Computed values

Calculations on Ti2TaW5 (space group C2/m) (biaxially strained by +1.5% in the (001) plane) with DFT-r2SCAN yield a volume of 16.3 Å³ per atom.
With TPSS, we obtain for antiperovskite Ti3AlC (biaxially strained by +1.2% in the (001) plane) a volume of 14.7 Å³ per atom.
Calculations on AgCu2AsO4 (space group Pmn21) with DFT-r2SCAN yield a volume of 12.5 Å³ per atom.
Calculations on Cs2RbWO3F3 (space group R3) with PET-OMat-S (machine-learned potential) (remark: doubtful: the cells may differ in a second way, such as a distortion that only some of them made, so their differences needn't come from the stated change) yield a volume of 21.3 Å³ per atom.
With r²SCAN+rVV10, we obtain for Sn4Te4SeS (space group P2/m) a volume of 29.3 Å³ per atom.
Calculations on LuZnAsO (space group P4/nmm) with DFT-r2SCAN yield a volume of 16.6 Å³ per atom.
Calculations on vacancy-ordered double perovskite cesium chloroplatinate (at p = 2 GPa) with PET-OMat-S (machine-learned potential) yield a volume of 28.4 Å³ per atom. When Cs2PtCl6 (Fm-3m) at ambient pressure is measured, the volume is 29.41 Å³/atom (diffraction).
With DFT-PBEsol, we obtain for zinc blende aluminium phosphide a volume of 20.5 Å³ per atom.
Calculations on SrV2O6 (strontium metavanadate) (space group C2/m) (at p = 6 GPa) with DFT-r2SCAN yield a volume of 12.2 Å³ per atom. In experiments on SrV2O6 (Pnma) at ambient pressure, the volume is 12.49 Å³/atom (diffraction).
Calculations on Ti8CO (space group Fm-3m) with DFT-HSE06 yield a volume of 14.5 Å³ per atom.
Calculations on ordered Ba0.25Sr0.75O (space group Pm-3m) (biaxially strained by -2% in the (001) plane) with SevenNet-0 (machine-learned potential) yield a volume of 18.4 Å³ per atom.
Calculations on In3Al3P2Sb4 (space group P3m1) (at 6 GPa) with GAM yield a volume of 27.4 Å³ per atom.
Calculations on Sr2HgP2 (space group I4/mmm) with DFT-r2SCAN yield a volume of 31.2 Å³ per atom.
With r²SCAN+D3(BJ), we obtain for B2 barium telluride (at p = 3 GPa) a volume of 35.0 Å³ per atom. As measured, BaTe (Fm-3m) at ambient pressure has a volume of 42.62 Å³/atom (diffraction).
With OFR2, we obtain for ZrAl3-type Pd3In (biaxially strained by +2% in the (100) plane) a volume of 15.9 Å³ per atom.
With DFT-PBEsol, we obtain for SnSi5 (space group P3m1) a volume of 22.1 Å³ per atom.
Calculations on SiS (silicon monosulfide) (space group Cmc2_1) with HSE06+D3(BJ) yield a volume of 21.3 Å³ per atom.
Calculations on KScO2 (space group P6_3/mmc) with SevenNet-l3i5 (machine-learned potential) yield a volume of 14.1 Å³ per atom.
Calculations on ordered Pd4Sn0.5Ge0.5 (space group C2/m) with DFT-PBEsol yield a volume of 16.3 Å³ per atom.
Calculations on Cs2AgAuTe2 (space group P-6m2) with DFT (LDA) yield a volume of 34.3 Å³ per atom.
With rVV10, we obtain for Sb3GaSe3STe2 (space group Cm) a volume of 29.4 Å³ per atom.
Calculations on Na3Ag2AuC6 (space group C2/m) with DFT-r2SCAN yield a volume of 18.2 Å³ per atom.
With r²SCAN+rVV10, we obtain for NiAu4Ag (space group P4/mmm) a volume of 16.0 Å³ per atom.
Calculations on K2NaIrH6 (space group Fm-3m) (biaxially strained by +0.8% in the (110) plane) with OFR2 yield a volume of 12.7 Å³ per atom.